We ran DFT (r2SCAN) on SrZrO3 (P4mm) and found that its calculated energy gap is 3.90 eV. When TiMo2NiSi4 (Pm) (-2% uniaxial strain along [100]) is calculated with rev-vdW-DF2, the calculated energy gap is 0.00 eV. We ran DFT (r2SCAN) on InNa₃Se₂ (Pmmm) (at 1 GPa) and found that its calculated energy gap is 0.00 eV. We ran r²SCAN+D3(BJ)-ATM on GaIn₃PSb₂As (Pm) and found that its calculated energy gap is 0.20 eV. We ran PW91 on TaNbO₅ (Pm) and found that its calculated energy gap is 1.69 eV. We ran rev-vdW-DF2 on ordered W₀.₅Mo₀.₅Se₂ (P-6m2) (+2% isotropic strain within the (0001) plane) and found that its calculated energy gap is 0.74 eV. Experiment gives W0.5Mo0.5Se2 (monolayer, P63/mmc) an optical gap of 1.63 eV (monolayer, 12 K, photoluminescence). When ZrSi (P6₃/mmc) (-1.6% isotropic strain within the (0001) plane) is calculated with DFT-PBEsol, the calculated energy gap is 0.00 eV. Experiment gives unstrained ZrSi (B27, Pnma) a band gap of 0 eV (metallic, no gap). When Ru7B3 (P63mc) (-1% biaxial strain in the (10-10) plane) is calculated with DFT (r2SCAN), the calculated energy gap is 0.00 eV. In the lab, unstrained Ru7B3 (P63mc) shows a band gap of 0 eV (a metal, no gap). When h-BN (P6₃/mmc) (-1.2% isotropic strain within the (0001) plane) is calculated with optB88-vdW, the calculated energy gap is 3.69 eV. Measurements on unstrained BN (hexagonal, P63/mmc) find a band gap of 6.0 eV (direct). We ran DFT-PBE on Ti₂CN (Pmm2) (+2.4% biaxial (100) strain at constant perpendicular cell length) and found that its calculated energy gap is 0.00 eV. We ran PBE+D3(BJ) on γ-TeO₂ (P2₁2₁2₁) (+0.75% isotropic strain within the (001) plane) and found that its calculated energy gap is 2.88 eV. Measurements on unstrained TeO2 (amorphous) find an optical gap of 3.44 eV. When CdTe (uniaxially strained by -0.5% along [111]) is calculated with r²SCAN+D3(BJ), the calculated energy gap is 1.22 eV. Experimentally, CdTe (F-43m) has a band gap of 1.4 eV (p-type electrode). We ran rev-vdW-DF2 on Co3SSe2 (P4/nmm) and found that its calculated energy gap is 0.00 eV. When wurtzite GaN (P63mc) is calculated with RPBE, the calculated energy gap is 1.70 eV. In the lab, it shows a band gap of 3.44 eV (2H, direct). We ran DFT-PBEsol on a sheet of BiSbSeTe2 (+1.5% biaxial strain in its plane) and found that its calculated energy gap is 0.56 eV. We ran DFT (LDA) on SiO₂ (P6₄22) and found that its calculated energy gap is 5.40 eV. When SiO2 (quartz, P3121) is measured, the band gap is 9.0 eV (approximate). When TaSbO₅ (I4mm) (at 12 GPa) is calculated with DFT-PBEsol, the calculated energy gap is 1.93 eV. We ran hybrid DFT (HSE06) on an isolated sheet of ZrTiSn₂Se₈ and found that its calculated energy gap is 1.03 eV. When cubic perovskite YAlO₃ is calculated with GW (G0W0 from PBE), the calculated energy gap is 4.51 eV. We ran PBE+D3(BJ) on Cd₃Hg₃S₅Se (Cm) (remark: doubtful: the gap is so narrow that the bands may be crossed or inverted) and found that its calculated energy gap is 0.12 eV. When AgCd (Fd-3m) is calculated with LDA (VWN), the calculated energy gap is 0.00 eV. Experimentally, AgCd (Pm-3m) has a band gap of 0 eV (metallic, no gap). When NbMo₃Se₈ (Pm) is calculated with DFT (LDA), the calculated energy gap is 0.00 eV. We ran DFT-PBE on ReFePtNi (Pmmm) (remark: not the ground state) and found that its calculated energy gap is 0.00 eV. We ran DFT-PBE on CrTaNbC₃ (Amm2) (ferromagnetic (100) planes stacked antiferromagnetically) and found that its calculated energy gap is 0.00 eV.